Computed values

vdW-DF-C09 gives Y2Au3Si (space group Pmm2) (+1% isotropic strain within the (100) plane) an average DOS within approximately ±0.2 eV of the Fermi level of 0.469 states/eV per atom.
DFT-HSE06 predicts that Au2AsBi (space group I-42d) (with the lattice vectors of Tl2AsBi) has a calculated band gap of 0.00 eV.
r2SCAN+D3(BJ) gives C18H15NO2 (space group P21) (at a pressure of 1.5 GPa) a cell volume per atom of 8.3 Å3/atom. When C18H15NO2 (P21) at ambient pressure is measured, the volume is 9.53 Å³/atom (193 K, diffraction).
DFT-PBEsol gives Rb2CuCl3 (space group I4/mmm) an elastic-constant Debye temperature TD of 157.7 K.
DFT-HSE06 gives RhBi2 (space group C2/m) a ΔEf of -0.29 eV atom⁻¹.
DFT-r2SCAN gives InAl3P2As2 (space group Cmm2) a cell volume per atom of 22.8 Å3/atom.
DFT-r2SCAN predicts that KMn3O6 (space group C2/m) has a maximum local spin moment of 2.560 Bohr magnetons.
DFT-PBEsol predicts that Sr2TaNO3 (space group Immm) (+3% biaxial strain parallel to (001), zero out-of-plane strain) (remark: doubtful: two programs disagree under PBEsol) has an E_strain of 26.49 meV atom⁻¹.